Calculations on NaF3 (11-20) [R-3m] (7.4 Å film) with HSE12 yield a calculated lowest direct band-gap energy E_dir of 4.825 eV.
Calculations on aluminum at the copper position in stannite-type Cu2HgSnS4 (25% Al) with DFT-r2SCAN yield a calculated largest gap near EF of 0.875 eV and a calculated gap between the highest occupied and lowest unoccupied levels of 0.000 eV. Experiment gives undoped Cu2HgSnS4 (I-42m) a band gap of 0.9 eV (powder, diffuse reflectance).
Calculations on a neutral Ag vacancy in SrY2Ag2Al7 [C2/m] (36-atom cell, from the pure elements) with DFT-PBEsol yield a formation energy E_f of 1.1 eV.
Calculations on a (110)-oriented film of Sc2PdCu2 (about 12 Å thick (on the ordered crystal's own axes), with Ni for the outermost Cu) with HSE12 yield a workfunction of 3.5 eV.
With DFT-PBEsol, we obtain for InGaAsSb [I212121] a lattice constant a of 6.101 Å, a lattice parameter b of 6.105 Å and a c-axis length of 12.14 Å.
Calculations on Si4C3Sn [Cm] with HSEsol yield a calculated band gap of 0.0 eV.
With DFT-HSE06, we obtain for the (110) surface of Ag2PdO2 [C2/m] (8.5 Å film) a surface energy of 1.3 J/m^2.
With DFT-PBEsol, we obtain for Y3In3Se5S [Cm] (remark: doubtful) an orientationally averaged electronic relative permittivity εr,∞ of 10.59 and a long-wavelength index of refraction (isotropic average) of 3.254.